Calculated properties

hybrid DFT (HSE06) gives stishovite (silica) a calculated E_g^dir of 7.099 eV. In experiments on it, the optical gap is 8.75 eV (single crystal, 290 K, optical absorption threshold).

hybrid DFT (HSE06) gives scandium aluminate [R32] (biaxial ε_∥ = -1.5%, (10-10) plane) (remark: doubtful: the step to a band edge, which was taken from another method's bands, may not hold here) a calculated E_g^dir of 6.312 eV.

GW (G0W0 from PBE) predicts that potassium nitrate [R3m] has a calculated E_g^dir of 7.331 eV.

HSE06@PBE predicts that GeSi13 [Cm] has a calculated E_g^dir of 1.556 eV.

DFT (PBEsol) predicts that hexagonal gallium nitride (biaxial ε_∥ = +2.4%, (10-10) plane) has a calculated E_g^dir of 1.267 eV. Measurements on unstrained GaN (P63mc) find a band gap of 3.36 eV (bulk).

hybrid DFT (HSE06) gives AgVO3 [Fd-3m] (on the lattice of AgSbO3) a calculated E_g^dir of 2.099 eV.

optB86b-vdW predicts that In3GaTeSe3 [Cm] (+2% uniaxial strain along [001], other dimensions held) (remark: doubtful: the gap is so narrow that the bands may be crossed or inverted) has a calculated E_g^dir of 0.100 eV.

HSE06@PBE predicts that sodium barium fluoride (NaBaF3) [Pm-3m] has a calculated E_g^dir of 8.390 eV.

DFT (r2SCAN) predicts that barium phosphide (Ba3P4) [Fdd2] (lattice fixed to that of Sr3P4) has a calculated E_g^dir of 0.446 eV.

HSE06@PBE predicts that perovskite KZnF3 [Pm-3m] (-2% uniaxial strain along [001]) has a calculated E_g^dir of 7.895 eV.

DFT (PBEsol) predicts that Li5NCl2 [R-3m] (+1.5% axial strain along [1-100] at fixed cross-section) has a calculated E_g^dir of 2.033 eV.

HSE06@PBE predicts that a sheet of ZrSnS4 has a calculated E_g^dir of 1.840 eV.

DFT-LDA predicts that iron diboride [Pnma] (biaxial ε_∥ = +1%, (010) plane) has a calculated E_g^dir of 0.533 eV.

HSE06@PBE predicts that ordered Sn0.5GeSi1.5N4 [C2] (biaxial ε_∥ = +2%, (001) plane) has a calculated E_g^dir of 3.714 eV.

DFT (PBE) predicts that Li2In2SiGe3O12 [P1] has a calculated E_g^dir of 2.873 eV.

DFT (PBE) gives NaLuHf2O6 [Pmm2] a calculated E_g^dir of 3.724 eV.

hybrid DFT (HSE06) predicts that a sheet of indium monoselenide (biaxial strain ε_∥ = -0.5%) has a calculated E_g^dir of 2.378 eV.

DFT (PBEsol) gives InGaN2 [Pmc21] (-1.5% uniaxial strain along [010]) a calculated E_g^dir of 0.535 eV. When In0.5Ga0.5N (alloy, wurtzite, P63mc) is measured, the band gap is 1.75 eV (film, 295 K, optical absorption).

DFT (PBEsol) predicts that layered lithium cobalt oxide (biaxial ε_∥ = -1%, (11-20) plane) has a calculated E_g^dir of 1.023 eV.

DFT (PBE) predicts that yttrium tantalate [P21/c] (lattice fixed to that of LaTaO4) has a calculated E_g^dir of 3.729 eV. Experimentally, unstrained YTaO4 (C2/c) has an optical gap of 5.0 eV (single crystal, absorption edge from Tauc plots of polarized transmittance).

PW91 gives ordered CuIn0.5Al0.5O2 [P-3m1] a calculated E_g^dir of 1.288 eV.

HSEsol predicts that cubic strontium titanate [Pm-3m] has a calculated E_g^dir of 3.647 eV. As measured, it has a smallest direct gap of 3.75 eV (cubic perovskite).

PBE0@PBE gives ordered In0.25Ga0.75P [Pm] a calculated E_g^dir of 2.353 eV.

HSE06@PBE gives low-temperature lithium arsenate (uniaxial strain ∥ [001]: -1.2%) a calculated E_g^dir of 6.245 eV.